formula	space group	system	expt.	theory	result
(111) ScZn3 surface	Pm-3m	-	-	r2SCAN	surface energy 1.1 J m-2
NiS2	Fd-3m	-	NiS2 (Pa-3): volume = 15.33 Å³/atom (diffraction)	r2SCAN+rVV10, at 300 K with vibrations	vibrationally corrected r²SCAN volume at 300 K 17.06 Å³ per atom
Sc4AsTe3	Cmmm	-	-	r2SCAN	formation energy -1.4 eV/atom
CdIn2SnP4	P-42m	temperature: 300	-	r2SCAN+rVV10	r2SCAN Boltzmann-transport lattice thermal conductivity κ_l along the best-conducting direction at 300 K 26.98 W/m-K; isotope-pure κ_ph at T = 300 K, averaged over directions (BTE, r2SCAN) 27.11 W/m-K; four-phonon scattering fraction for heat-carrying modes at 300 K from the Boltzmann transport equation with r2SCAN 24.8 %; Λ at κ_cum/κ_L = 0.5 (r2SCAN phonon BTE, 300 K) 315.5 nm; lattice thermal conductivity κ_a at 300 K from r2SCAN BTE calculations 25.18 W/m-K; κ_L along b at 300 K (r2SCAN, phonon BTE) 25.18 W/m-K